Simulation summary

r2SCAN gives the NOP(010) surface (Ima2, #46) a surface energy per unit area of 1.1 J/m2.
r2SCAN predicts that LiMg2NTe (P4/mmm, #123) has a ρ of 4.12 g cm⁻³, an energy relative to the most stable decomposition products of 131 meV/atom and an E_coh of 3.31 eV per atom.
HSE06 predicts that LaMoO3 (Pnma, #62) has a volume per atom of 13 Å^3/atom.
r²SCAN+rVV10 predicts that CaCo2O4 (Pnma) has a magnetic moment of 0.0 μ_B/atom.
r²SCANh gives AlAsGe2 (Pmn21, #31) a theoretical E_gap of 1.4 eV.
Experiment gives Nb2O7Sr2 (Cmc21) a highest zone-centre phonon of 864.9 cm⁻¹ (300 K, Raman scattering). a learned potential, harmonic, on a structure that the potential relaxed and DFT didn't predicts that Nb2O7Sr2 (Ima2, #46) has a wavenumber of the lowest-lying q = 0 optical phonon computed with an ML potential (negative for an unstable mode) of 55 1/cm, an ω_max(Γ) (MLIP, no LO-TO splitting) of 889 1/cm, a lowest phonon frequency at cell-doubling wavevectors from a machine-learning potential (negative if imaginary) of 52 1/cm, a wavenumber of the largest imaginary mode from a machine-learned force field (written as negative, 0 if absent) of 0 1/cm, a MLIP maximum phonon frequency of 918 1/cm and an average vibrational frequency calculated with a machine-learned force field of 337 1/cm.
r2SCAN predicts that the (30-1) surface of Cd2Ge2AsP3 (C2) has a surface energy per unit area of 0.7 J/m2.
r2SCAN predicts that Mn3N (P6322) has a magnetic moment of 0.0 μ_B/atom.
Boltzmann transport at a constant relaxation time (r²SCAN's bands fitted to HSE06's, with spin-orbit coupling) gives As2S3 (Pnma) (temperature: 600, bands: hse06, doping: 21) a thermopower at 600 K for electron doping of 10²¹ cm⁻³ within the constant scattering time approximation of -33 μV K⁻¹, a conductivity effective mass m*c at 600 K for an electron concentration of 10²¹ cm⁻³ of 0.59 mₑ, a Nv*K* at 600 K for an electron density of 10²¹ cm⁻³ of 0.9, a doping-optimized n-type power factor at 600 K for a 10 fs scattering time of 26.7 μW/(cm K²), a maximum n-type power factor along the best axis at 600 K (τ = 10 fs) of 70.6 μW/(cm K²) and a ratio of the maximum n-type power factor along the best axis to the worst-axis power factor at the same carrier concentration and 600 K of 51.7.
HSE06 gives Hg2AuAlTe4 (I-42m) a theoretical minimum direct band gap of 0.52 eV.
r²SCAN+rVV10 predicts that the PoSn5Te4(310) surface (I4/m, #87) has a surface energy per unit area of 0.3 J/m2.
Experimentally, MnTe (NiAs type, P63/mmc) has a formation enthalpy of -111.3 kJ/mol. r2SCAN predicts that MnTe (Pm-3m, #221) has an E_form of 0.0 eV per atom.